Computed values

[r2SCAN meta-GGA] Al8PAs3Sb4 (Pm): calculated widest DOS gap near the Fermi level E_F = 0.998 eV, calculated energy of the lowest unoccupied state relative to the highest occupied state = 0.998 eV
[HSEsol] orthorhombic SrPb₃Ti₄O₁₂ (No. 38), point defect In_{Pb} (site 1 of 3), 1 of 6 replaced (remark: doubtful): calculated widest DOS gap near the Fermi level E_F = 1.186 eV
[r2SCAN+rVV10] Cs2Na3LiAs2 (Pm), K substituting for Na (next to 3 As, 1 Li and 2 Na), 1 in 12: calculated widest DOS gap near the Fermi level E_F = 0.755 eV, calculated energy of the lowest unoccupied state relative to the highest occupied state = 0.755 eV
[PBE0-1/3] orthorhombic ScInAl₂N₄ (No. 25): calculated widest DOS gap near the Fermi level E_F = 4.278 eV, calculated energy of the lowest unoccupied state relative to the highest occupied state = 4.278 eV
[DD-r2SCANH] anticotunnite Li₂O, point defect Cr_{Li} (3-fold site), 1 of 32 replaced: calculated widest DOS gap near the Fermi level E_F = 5.349 eV, calculated energy of the lowest unoccupied state relative to the highest occupied state = 5.349 eV, total spin moment m_s of the cell = 5 μ_B, maximum atom-resolved spin moment = 3.856 μ_B [experimental value: undoped Li2O (Fm-3m): optical gap = 6.6 eV (optical absorption)]
[HSE06 hybrid DFT] Al3P2As (P21), Sn substituting for P (site 2 of 2), 1 in 16: calculated widest DOS gap near the Fermi level E_F = 1.593 eV, calculated energy of the lowest unoccupied state relative to the highest occupied state = 0.000 eV
[HSE06 hybrid DFT] monoclinic AgSeF₅ (No. 9): calculated widest DOS gap near the Fermi level E_F = 4.975 eV, calculated energy of the lowest unoccupied state relative to the highest occupied state = 4.975 eV
[TM] monoclinic BaP₃ (No. 14): calculated widest DOS gap near the Fermi level E_F = 1.483 eV, calculated energy of the lowest unoccupied state relative to the highest occupied state = 1.483 eV
[vdW-DF2] triclinic SrBiNO₅ (No. 1), point defect As_{Bi}, 1 of 4 replaced: calculated widest DOS gap near the Fermi level E_F = 1.823 eV, calculated energy of the lowest unoccupied state relative to the highest occupied state = 1.823 eV
[vdW-DF3-opt1] trigonal InSiTe₃ (No. 162): calculated widest DOS gap near the Fermi level E_F = 0.247 eV, calculated energy of the lowest unoccupied state relative to the highest occupied state = 0.247 eV
[HSE06+D3(BJ)] rhombohedral Te₄O₉ (No. 148), point defect Ag_{Te} (6-fold site), 1 of 8 replaced (remark: doubtful: a hybrid seldom loses a moment, so this one has probably kept a false state from its start): calculated widest DOS gap near the Fermi level E_F = 1.944 eV, calculated energy of the lowest unoccupied state relative to the highest occupied state = 0.000 eV, total spin moment m_s of the cell = 0.000 μ_B, maximum atom-resolved spin moment = 0.000 μ_B
[PBE0] orthorhombic AlB₂PAs₂ (No. 44): calculated widest DOS gap near the Fermi level E_F = 1.993 eV, calculated energy of the lowest unoccupied state relative to the highest occupied state = 1.993 eV
[HSE06 hybrid DFT] SrIn2I4 (C2/m), Br substituting for I (3-fold site), 1 in 20: calculated widest DOS gap near the Fermi level E_F = 2.809 eV, calculated energy of the lowest unoccupied state relative to the highest occupied state = 2.809 eV
[B3PW91] rhombohedral MnCr₂TiSe₆ (No. 146): calculated widest DOS gap near the Fermi level E_F = 0.937 eV, calculated energy of the lowest unoccupied state relative to the highest occupied state = 0.937 eV, maximum atom-resolved spin moment = 4.348 μ_B
[HSE06 hybrid DFT] SrSeO3 (Pnma), Sb substituting for Se, 12.5% Sb: calculated widest DOS gap near the Fermi level E_F = 2.571 eV, calculated energy of the lowest unoccupied state relative to the highest occupied state = 1.323 eV, total spin moment m_s of the cell = 1 μ_B, maximum atom-resolved spin moment = 0.234 μ_B
[r2SCAN+D4] orthorhombic Cs₂ZnS₂ (No. 72), point defect Ba_{Cs}, 1 of 12 replaced (remark: doubtful: the run may have ended in a false, metastable or unconverged electronic or spin state): calculated widest DOS gap near the Fermi level E_F = 3.206 eV
[B3PW91] orthorhombic Si₁₁C (No. 25) (remark: doubtful): calculated widest DOS gap near the Fermi level E_F = 0.622 eV, calculated energy of the lowest unoccupied state relative to the highest occupied state = 0.622 eV
[DFT-LDA] orthorhombic Sc₄In₃N₇ (No. 44), point defect Sn_{In} (site 3 of 3), 1 of 6 replaced: calculated widest DOS gap near the Fermi level E_F = 1.080 eV, calculated energy of the lowest unoccupied state relative to the highest occupied state = 0.000 eV
[DD-r2SCANH] monoclinic CaSnO₃ (No. 14), point defect V_{Ca}⁰, supercell of 40 atoms: calculated widest DOS gap near the Fermi level E_F = 2.209 eV, calculated energy of the lowest unoccupied state relative to the highest occupied state = 1.764 eV, total spin moment m_s of the cell = 2 μ_B, maximum atom-resolved spin moment = 0.787 μ_B [experimental value: undoped CaSnO3 (Pnma): band gap = 4.6 eV (powder, diffuse reflectance)]
[HSE06 hybrid DFT] monoclinic Ag₂ZnSiO₄ (No. 7), point defect Ga_{Zn}, 1 of 4 replaced: calculated widest DOS gap near the Fermi level E_F = 1.990 eV, calculated energy of the lowest unoccupied state relative to the highest occupied state = 0.000 eV
[HSE06 hybrid DFT] In2Ga2Al3N7 (Cm), neutral Ga-on-Al antisite (site 1 of 3), 28-atom cell: calculated widest DOS gap near the Fermi level E_F = 2.434 eV, calculated energy of the lowest unoccupied state relative to the highest occupied state = 2.434 eV
[HSE06 hybrid DFT] LiLa2AuO2Te2 (P-4m2), neutral Au-on-Te antisite, 32-atom cell (remark: doubtful: a missing or small moment may come from starting with too little spin, or none): calculated widest DOS gap near the Fermi level E_F = 0.681 eV, calculated energy of the lowest unoccupied state relative to the highest occupied state = 0.000 eV, total spin moment m_s of the cell = 0.000 μ_B, maximum atom-resolved spin moment = 0.000 μ_B
[DD-r2SCANH] orthorhombic ZrSnSe₄ (No. 36): calculated widest DOS gap near the Fermi level E_F = 1.271 eV, calculated energy of the lowest unoccupied state relative to the highest occupied state = 1.271 eV
[HSE06 hybrid DFT] La2YLu3O9 (P3m1): calculated widest DOS gap near the Fermi level E_F = 5.499 eV, calculated energy of the lowest unoccupied state relative to the highest occupied state = 5.499 eV
[DD-r2SCANH] eulytite (Bi₄Si₃O₁₂), point defect Zn_{Si}, 1 of 6 replaced: calculated widest DOS gap near the Fermi level E_F = 4.669 eV, calculated energy of the lowest unoccupied state relative to the highest occupied state = 0.977 eV, total spin moment m_s of the cell = 2 μ_B, maximum atom-resolved spin moment = 0.158 μ_B [experimental value: undoped Bi4Si3O12 (I-43d): optical gap = 4.35 eV (single crystal, transmission cut-off wavelength)]
[vdW-DF3-opt2] monoclinic Cd₅ZnS₅Se (No. 8): calculated widest DOS gap near the Fermi level E_F = 0.834 eV, calculated energy of the lowest unoccupied state relative to the highest occupied state = 0.834 eV
[PBEsol+SOC] ZnGeO₃ ilmenite: calculated widest DOS gap near the Fermi level E_F = 2.443 eV, calculated energy of the lowest unoccupied state relative to the highest occupied state = 2.443 eV
[HSE06 hybrid DFT] tetragonal Mg₂HgZnTe₄ (No. 115), point defect Ga_{Hg}, 1 of 4 replaced: calculated widest DOS gap near the Fermi level E_F = 1.339 eV, calculated energy of the lowest unoccupied state relative to the highest occupied state = 0.000 eV
[HSE06 hybrid DFT] monoclinic Cu₂ZnGeS₃Te (No. 8), point defect Zn_{Te}⁰, supercell of 32 atoms: calculated widest DOS gap near the Fermi level E_F = 0.644 eV, calculated energy of the lowest unoccupied state relative to the highest occupied state = 0.644 eV
[DD-r2SCANH] Cd2Zn2SSe3 (Amm2), Te substituting for Se (site 2 of 2), 1 in 12: calculated widest DOS gap near the Fermi level E_F = 2.144 eV, calculated energy of the lowest unoccupied state relative to the highest occupied state = 2.144 eV
[HSE06 hybrid DFT] hexagonal SrHOI (No. 186): calculated widest DOS gap near the Fermi level E_F = 4.569 eV, calculated energy of the lowest unoccupied state relative to the highest occupied state = 4.569 eV
[HSE06 hybrid DFT] monoclinic Mg₄Zn₄S₇Se (No. 6), point defect V_{S}⁰ (site 6 of 7), supercell of 32 atoms: calculated widest DOS gap near the Fermi level E_F = 2.403 eV, calculated energy of the lowest unoccupied state relative to the highest occupied state = 2.403 eV